Ga3AlAs3Sb (No. 160), [0001]–[1-100] shear strain: +2.4% by PET-OMat-S+D3(BJ) (machine-learned potential) => strain energy per atom 1.393 meV atom⁻¹, stress in shear 0.771 GPa
Mg2SiO4 (No. 227), +3% equibiaxial strain in (110), other strain components zero by SCAN+rVV10 => calculated electronic band gap 5.23 eV [experiment: unstrained Mg2SiO4 (forsterite, Pnma): band gap 8.7 eV (300 K, normal-incidence specular reflectance)]
YSc4InN6 (P3m1) by DFT (PBEsol) => ΘD (elastic) 711.1 K
Hf3ZrCN3 (No. 47) by DFT (PBEsol) => electrical resistivity at 300 K 12.1 μΩ cm
CaHe2ZrF6 (Fm-3m) by DD-RSH-CAM => calculated smallest direct gap 14.40 eV
delafossite YCuO2 (No. 166), (11-20) plane strained biaxially by -2% by HSE06 hybrid DFT => mean atomic volume 15.0 Å³/atom
Fr2Li3I5 (C2/m) by r2SCAN+D3(BJ)-ATM => enthalpy of formation -1.71 eV atom⁻¹
In2Br4ICl (Cm) by rVV10 => lowest q = 0 optical phonon frequency ν_opt (minus sign if imaginary) 47.67 cm^-1
Rb2SiF2Cl4 (No. 12) by vdW-DF3-opt1 => enthalpy of formation -2.26 eV atom⁻¹
Hg2GaAl (No. 12) by DFT (PBEsol) => compression modulus 59 GPa
Ba2HfPtO6 (No. 225) by DFT (PBEsol) => ΘD (elastic) 457.1 K
BaSr2CaO4 (No. 65), (001) plane strained biaxially by -2.4% by PET-OMat-S (machine-learned potential) => mean atomic volume 17.2 Å³/atom
SrPd2Al (No. 59) by PET-OMat-S (machine-learned potential) => lowest q = 0 optical phonon frequency ν_opt (minus sign if imaginary) 64.56 cm^-1
HgScAu2Si2 (P-6m2), +1.5% biaxial strain in the (0001) plane by r2SCAN meta-GGA => perpendicular strain ε⊥ along the (0001) normal -1.480 %
ZrRhAs (No. 216) by r2SCAN meta-GGA => mean atomic volume 18.7 Å³/atom
FrScS2 (No. 194) by PET-MAD-S 1.6 (machine-learned potential) => single-crystal elastic constant C44 18.08 GPa, ν_VRH 0.295, isotropic aggregate VP 4.109 km/s, transverse acoustic velocity vT in polycrystalline form 2.215 km/s, ΘD (elastic) 246.1 K
Cs2AgBr (No. 123) by SevenNet-l3i5 (machine-learned potential) => GH 6.21 GPa, Young's modulus E in the Hill approximation 16.01 GPa, single-crystal elastic constant C11 24.12 GPa, single-crystal elastic constant C12 5.26 GPa, single-crystal elastic constant C13 5.76 GPa, single-crystal elastic constant C33 33.87 GPa
YTaO4 (No. 141) by PET-MAD-S 1.6+D3(BJ) (machine-learned potential) => GH 48.11 GPa, Young's modulus E in the Hill approximation 129.3 GPa, single-crystal elastic constant C11 245.3 GPa, single-crystal elastic constant C12 72.39 GPa, single-crystal elastic constant C13 82.66 GPa, single-crystal elastic constant C33 276.8 GPa [experiment: YTaO4 (P2/c): Young's modulus 182 GPa (film, nanoindentation)]
YGa6AlN8 (No. 111) by HSE06 hybrid DFT => calculated smallest direct gap 3.342 eV
AgCoZnGa (F-43m) by DFT (PBEsol) => magnetic moment 0.13 μB/atom
β-GaN, uniaxial strain ∥ [111]: +1.5% by r2SCAN meta-GGA => strain energy per atom 2.939 meV atom⁻¹, uniaxial stress (tension positive) 5.614 GPa
2H-SiC (P63mc), +2.4% biaxial strain in the (11-20) plane, other dimensions held by r2SCAN0 => calculated smallest direct gap 6.041 eV [experiment: unstrained SiC (cubic, F-43m): smallest direct gap 6.0 eV (300 K)]
Nb2Ag (No. 69) by HSE06 hybrid DFT => enthalpy of formation 0.09 eV atom⁻¹
Ti2PtAg (P4/mmm) by optB86b-vdW => DOS within ~0.2 eV of EF 1.191 states/eV per atom, mean carrier speed at the Fermi energy 3.657 10⁵ m/s